{"formula": "V4N2PAs", "sg": "#187", "xc": "HSE", "N(E) within ~0.2 eV of E_F [states/eV per atom]": 0.459}
{"formula": "Mn2FeSi3", "sg": "#65", "xc": "r²SCAN", "a-axis lattice constant [Å]": 4.925, "b-axis length [Å]": 8.378, "lattice parameter c [Å]": 3.931, "density [g/cm^3]": 5.118, "avg. NN distance r_NN [Å]": 2.417, "mean interatomic distance between silicon and its 6 nearest neighbouring atoms [Å]": 2.426}
{"formula": "RuRh", "sg": "P4/mmm", "xc": "mBEEF", "N(E) within ~0.4 eV of E_F [states/eV per atom]": 0.991}
{"formula": "WGe5C6", "sg": "C222", "xc": "HSEsol", "V/N [Å3/atom]": 12.1}
{"formula": "LaPtIn3", "sg": "#107", "case": "-2% biaxial strain in the (001) plane", "xc": "HSE", "N(E) within ~0.2 eV of E_F [states/eV per atom]": 0.410, "ΔE vs. the undeformed cell [meV/atom]": 2.126, "⟨σ_∥⟩ (tension positive) [GPa]": -0.383}
{"formula": "MoTi2SiC4", "sg": "#156", "xc": "PET-OMat-S (machine-learned potential)", "Hill shear modulus [GPa]": 51.76, "Young's modulus E in the Hill approximation [GPa]": 141.5, "c11 [GPa]": 253.0, "c12 [GPa]": 107.9, "c13 [GPa]": 162.5, "c33 [GPa]": 225.5}
{"formula": "VIr3", "sg": "Pm-3m", "xc": "RPA@r²SCAN", "total energy with respect to the P63/mmc structure [meV/atom]": 19.05}
{"formula": "Bi4Sb2S3", "sg": "#164", "case": "+0.75% biaxial strain in the (0001) plane", "xc": "HSE06+D3", "theoretical band gap E_g [eV]": 0.74}
{"formula": "zinc blende boron phosphide", "xc": "RS-DDH", "theoretical direct band gap [eV]": 4.162, "measured": "BP (F-43m): smallest direct gap 4.25 eV (film, photo- and electroreflectance)"}
{"formula": "CdZn4S4Se", "sg": "#119", "xc": "HSE", "CBM effective mass [mₑ]": 0.18}
{"formula": "HfZrB4", "sg": "#71", "xc": "r²SCAN", "V/N [Å3/atom]": 10.1}
{"formula": "AlGa3P2AsSb", "sg": "#25", "xc": "PBEsol+D3(BJ)-ATM+SOC", "V/N [Å3/atom]": 22.1}
{"formula": "YTeI", "sg": "Pmmn", "xc": "optB88-vdW", "remark": "without LO-TO splitting", "top zone-centre optical mode [1/cm]": 179}
{"formula": "Sc3CoAu2", "sg": "#123", "case": "on the lattice of Sc3CoPd2", "xc": "SevenNet-0 (machine-learned potential)", "remark": "without LO-TO splitting", "top zone-centre optical mode [1/cm]": 227}
{"formula": "Mg2Sc2Cu", "sg": "#139", "case": "-1.5% uniaxial strain along [100]", "xc": "HSE", "theoretical band gap E_g [eV]": 0.00}
{"formula": "AgAl5", "sg": "#1", "case": "on the lattice of MgAl5", "xc": "GGA-PBEsol", "remark": "doubtful", "N(E) within ~0.2 eV of E_F [states/eV per atom]": 0.416}
{"formula": "2H-SnS2", "sg": "P-3m1", "case": "+0.75% shear strain between [0001] and [11-20]", "xc": "sX-LDA", "theoretical band gap E_g [eV]": 1.91, "measured": "unstrained SnS2 (P-3m1): band gap 2.17 eV"}
{"formula": "Ti6RhNi", "sg": "Pm-3", "xc": "r²SCAN", "V/N [Å3/atom]": 15.2}
{"formula": "chalcopyrite CuBS2", "case": "+0.5% uniaxial strain along [110]", "xc": "GGA-PBEsol", "ΔE vs. the undeformed cell [meV/atom]": 0.204, "uniaxial tensile stress (negative in compression) [GPa]": 0.948}
{"formula": "ZrMo2CN2", "sg": "#107", "xc": "LDA", "N(E) within ~0.2 eV of E_F [states/eV per atom]": 0.423}
{"formula": "CsBr2", "sg": "C2/m", "xc": "LDA", "theoretical band gap E_g [eV]": 1.90}
{"formula": "ZrHf3C4", "sg": "#65", "case": "on the lattice of ZrTa3C4", "xc": "LDA", "N(E) within ~0.2 eV of E_F [states/eV per atom]": 0.139}
{"formula": "AgLi2LaP2", "sg": "#164", "xc": "r²SCAN", "formation energy per atom [eV per atom]": -0.93}
{"formula": "Ti4N", "sg": "#65", "xc": "TPSS", "formation energy per atom [eV per atom]": -0.78}
{"formula": "Rb2KTcO4", "sg": "#82", "case": "at 2.5 GPa", "xc": "HSE", "theoretical direct band gap [eV]": 2.702}
{"formula": "LaAg2Al3", "sg": "#191", "case": "on the lattice of LaPd2Al3", "xc": "r²SCAN", "N(E) within ~0.2 eV of E_F [states/eV per atom]": 0.246, "ħω_p (directional average) [eV]": 4.431, "ω_p (basal plane) [eV]": 4.605, "intraband plasma frequency ω_p (E ∥ c) [eV]": 4.061, "ρ_0λ averaged over transport directions [10⁻¹⁶ Ω m²]": 19.06, "product of resistivity and electron mean free path in the ab plane [10⁻¹⁶ Ω m²]": 17.32}
{"formula": "CaLu2AlO", "sg": "#123", "case": "on the lattice of CaY2AlO", "xc": "SCAN+rVV10", "theoretical band gap E_g [eV]": 0.00}
{"formula": "NbTiN", "sg": "#157", "case": "on the lattice of NbVN", "xc": "vdW-DF-cx", "N(E) within ~0.2 eV of E_F [states/eV per atom]": 0.438}
{"formula": "BaRh3Sn2", "sg": "#191", "xc": "r²SCAN+SOC", "remark": "doubtful: the k-mesh, or the interpolation on it, may be too coarse", "N(E) within ~0.2 eV of E_F [states/eV per atom]": 0.311}
{"formula": "In2Al2PSb2As", "sg": "#5", "xc": "PET-OMAD-S (machine-learned potential)", "remark": "without LO-TO splitting", "top zone-centre optical mode [1/cm]": 382}
{"formula": "HfTaPt10", "sg": "#12", "case": "-3% biaxial strain in the (001) plane, other dimensions held", "xc": "GGA-PBEsol", "remark": "without LO-TO splitting", "top zone-centre optical mode [1/cm]": 217}
{"formula": "BeHgZnS3", "sg": "#44", "xc": "r²SCAN", "theoretical direct band gap [eV]": 1.710}